First-principles data

Q: What does EAM (force field) give for Co2NiCu (P4mm)?
A: The average volume per atom is 11.2 A^3/atom.

Task: estimate the r2SCAN result for SnGe3S2Te2 (R-3m).
Answer: average volume per atom 24.2 A^3/atom

Q: What does LDA give for Ba6MgPbO2 (Fm-3m)?
A: The average volume per atom is 31.1 A^3/atom.

Q: What does r2SCAN give for Mg3TaSe4 (Cmmm)?
A: The average volume per atom is 19.7 A^3/atom.

Task: estimate the PBEsol result for V6W (R-3).
Answer: average volume per atom 13.5 A^3/atom

Task: estimate the r2SCAN result for TiW2Al2 (P4/mbm).
Answer: average volume per atom 15.4 A^3/atom

Q: What does SevenNet-0 (machine-learned potential) give for CdIn2HfO6 (P-6m2)?
A: The average volume per atom is 14.1 A^3/atom.

As measured, unstrained Nb2O5 (C2/c) has a volume of 11.91 Å³/atom (diffraction).
Task: estimate the PBEsol result for N-Nb2O5 (C2/m) ((001) in-plane biaxial strain of +1%).
Answer: average volume per atom 14.3 A^3/atom

Q: What does BEEF-vdW give for Ti3Mo5 (Imm2)?
A: The average volume per atom is 15.9 A^3/atom.

Q: What does PBEsol give for Cd5S3Te2 (Imm2) ((010) in-plane biaxial strain of +0.75%)?
A: The average volume per atom is 28.4 A^3/atom.

Task: estimate the PBEsol result for BaNiGe3 (I4mm).
Answer: average volume per atom 19.6 A^3/atom

Q: What does rVV10 give for Pb4Cd2O4BrCl3 (P1) ((010) in-plane biaxial strain of -1.5%)?
A: The average volume per atom is 22.2 A^3/atom.

Task: estimate the r2SCAN result for Ti2Co3Zn (R-3m).
Answer: average volume per atom 12.5 A^3/atom

Q: What does GAM give for NbCo4Mo5 (P4/mmm)?
A: The average volume per atom is 14.3 A^3/atom.

Task: estimate the r2SCAN+rVV10 result for YInRu2O7 (Imma) (remark: not the ground state).
Answer: average volume per atom 11.5 A^3/atom

Task: estimate the PBEsol+D3(BJ) result for C4F6 (R-3m) (+2% biaxial strain in the (0001) plane).
Answer: average volume per atom 12.4 A^3/atom

Q: What does PBEsol give for Mn6CN2 (P-31m) (at 5 GPa)?
A: The average volume per atom is 9.2 A^3/atom.

Q: What does rVV10 give for MnNbSe3 (P21/m)?
A: The average volume per atom is 21.4 A^3/atom.

In experiments on MgWO4 (P2/c), the volume is 10.98 Å³/atom (diffraction).
Task: estimate the PET-OMat-S (machine-learned potential) result for MgWO4 (I41/a).
Answer: average volume per atom 11.4 A^3/atom

Task: estimate the r2SCAN result for In4SeS4 (C2/m).
Answer: average volume per atom 23.5 A^3/atom

Q: What does r2SCAN give for V3Co2 (C2/c)?
A: The average volume per atom is 11.9 A^3/atom.

Task: estimate the r2SCAN+D3(BJ) result for CAl4Cl6O (R3m).
Answer: average volume per atom 26.2 A^3/atom

Q: What does PBEsol give for ScMn2Ga5 (I4/mmm) (magnetic ordering: ferromagnetic)?
A: The average volume per atom is 14.7 A^3/atom.

Task: estimate the PET-OMat-S (machine-learned potential) result for Y2Cr2Si3 (C2/m).
Answer: average volume per atom 19.0 A^3/atom

In experiments on unstrained U2TlSe6 (Immm), the volume is 26.97 Å³/atom (100 K, diffraction).
Task: estimate the r2SCAN result for U2TlSe6 (Immm) ((001) in-plane biaxial strain of +1.2%).
Answer: average volume per atom 28.1 A^3/atom

When HgIn2Se4 (I-4) is measured, the volume is 28.00 Å³/atom (diffraction).
Q: What does PBEsol give for HgIn2Se4 (I-4)?
A: The average volume per atom is 28.3 A^3/atom.

Task: estimate the PET-OMAD-S (machine-learned potential) result for TiVN2 (R-3m) (uniaxially strained by +1.2% along [11-20]).
Answer: average volume per atom 8.9 A^3/atom

When Cd2CuC10N4O8H14Cl4 (P-1) is measured, the volume is 12.39 Å³/atom (190 K, diffraction).
Q: What does BEEF-vdW give for Cd2CuC10N4O8H14Cl4 (P-1)?
A: The average volume per atom is 13.4 A^3/atom.

Q: What does PBEsol give for Mo2ZnC (R-3m)?
A: The average volume per atom is 13.0 A^3/atom.

Q: What does LDA give for FeNi2Ga (P4/mmm)?
A: The average volume per atom is 10.9 A^3/atom.

Q: What does r2SCAN+rVV10 give for CTi2 (P-3m1)?
A: The average volume per atom is 13.2 A^3/atom.

Q: What does PBEsol give for Sn2Ge3Se2Te3 (C2/m)?
A: The average volume per atom is 25.9 A^3/atom.